Computed values

Within PBEsol, Pd3PtAl3Ge (R3) (+0.8% biaxial strain in the (0001) plane) is found to have a length of lattice vector a of 6.967 Å, a length of lattice vector c of 8.330 Å, a crystal density of 9.502 g/cm³, a mean nearest-neighbour (NN) spacing of 2.564 Å, a distance from palladium to the closest atom in its first coordination shell of 2.554 Å and a longest Pd–neighbour distance in the first coordination sphere of 3.042 Å. Within LDA, monoclinic ordered Si0.5Ge0.5 (Cm, no. 8) (+1.2% [010] uniaxial strain) is found to have a harmonic average of the effective mass of holes over crystal directions of 0.141 m₀. Experiment gives In0.5Ga0.5P (phase not stated) a band gap of 1.83 eV (p-type layer in tandem cell). trigonal ordered In0.5Ga0.5P (P3m1, no. 156) was studied in PBE, where its theoretical band-gap energy equals 0.7 eV. La2NiVO6 (P4/mmm) was studied in PBEsol, where its average DOS within approximately ±0.2 eV of the Fermi level equals 0.379 states/eV per atom, its spin polarization near EF equals 50.95 % and its maximum spin magnetic moment on a single atom equals 0.971 μ_B. rhombohedral SrSnPCl (R3m, no. 160) was studied in PET-OMat-S (machine-learned potential) (remark: doubtful: it relaxed to a cell whose proportions differ from the given one's by over 8%), where its elastic stiffness c44 equals 15.54 GPa. tetragonal CsKMgSe2 (P-4m2, no. 115) (keeping the CsKMgTe2 lattice) was studied in PBEsol, where its wavenumber of the lowest-lying optical phonon at the Brillouin zone centre (negative if imaginary) equals -76.81 cm^-1. cubic MgCdGa4O8 (F-43m, no. 216) was studied in MACE-MPA-0 (machine-learned potential), where its atomic volume equals 11 Å3/atom. Within r2SCAN+rVV10, rhombohedral Mg6ZnO7 (R-3m, no. 166) is found to have a theoretical direct band gap of 4.256 eV. Experimentally, AgI (F-43m) has a volume of 34.31 Å³/atom (diffraction). AgI (F-43m) (started as I-4m2) was studied in PET-OMat-S (machine-learned potential), where its atomic volume equals 36 Å3/atom. An ultrathin sheet of chromium diselenide was studied in HSE06 (remark: not the ground state), where its magnetic moment equals 0.8 μB per atom. Within PBE, an ultrathin sheet of cadmium chloride is found to have an in-plane ⟨Y2D⟩ of 24.13 N/m. Within PBEsol, hexagonal Ni4MgPb (P-6m2, no. 187) (10 GPa) is found to have an atomic volume of 13 Å3/atom. Experimentally, unstrained WS2 (P63/mmc) has a volume of 17.68 Å³/atom (diffraction). Within GFN1-xTB (tight binding), hexagonal tungsten disulfide (P63/mmc, no. 194) (-2.4% [11-20] uniaxial strain) is found to have an atomic volume of 17 Å3/atom. Within SevenNet-0 (machine-learned potential), monoclinic HfTa2V4N7 (C2/m, no. 12) is found to have a formation enthalpy of -1.1 eV atom⁻¹. Experimentally, MgGeO3 (C2/c) has a volume of 10.88 Å³/atom (293 K, diffraction). Within PBE, clinopyroxene MgGeO3 (C2/c) is found to have an atomic volume of 11 Å3/atom. When Zr3Al3C5 (P63/mmc) is measured, a = 3.347, c = 27.642 Å (powder, X-ray diffraction) and the density is 5.02 g/cm³ (ceramic). hexagonal Zr3Al3C5 (P63/mmc, no. 194) was studied in r2SCAN, where its length of lattice vector a equals 3.348 Å, its length of lattice vector c equals 27.62 Å, its crystal density equals 5.135 g/cm³ and its mean nearest-neighbour (NN) spacing equals 2.143 Å. Within GFN1-xTB (tight binding), trigonal ordered Ge0.75Si0.25 (P3m1, no. 156) is found to have an atomic volume of 24 Å3/atom. Within PBE, rhombohedral Zn2Ga3AlO8 (R-3m, no. 166) (+0.75% equibiaxial strain in (0001)) (remark: doubtful) is found to have a harmonic average of the effective mass of holes over crystal directions of 2.089 m₀. orthorhombic ordered AlAs0.5Sb0.5 (Pmn21, no. 31) (-3% [010] uniaxial strain) was studied in PBEsol (remark: without LO-TO splitting), where its highest-frequency Γ mode without LO–TO splitting equals 368 cm^-1. When YRh (Pm-3m) is measured, the volume is 19.77 Å³/atom (diffraction). B2 YRh was studied in PBEsol, where its atomic volume equals 19 Å3/atom. ScAgHf2O6 (I-42m) was studied in PBEsol, where its electron band mass equals 0.42 m₀. cubic RhAl3 (Pm-3m, no. 221) was studied in optB88-vdW (remark: doubtful), where its Fermi velocity averaged over the Fermi surface equals 5.789 10⁵ m/s. Within PBE+D3(BJ), Bi3SbSe6 (R3m) is found to have a crystal density of 7.330 g/cm³, a mean nearest-neighbour (NN) spacing of 2.885 Å, a length of lattice vector a of 4.115 Å, a length of lattice vector c of 56.66 Å and a d_avg (Se site to first-shell neighbours) of 2.948 Å. Within PBEsol, orthorhombic Mg2CrSO8 (Amm2, no. 38) is found to have an atomic volume of 12 Å3/atom.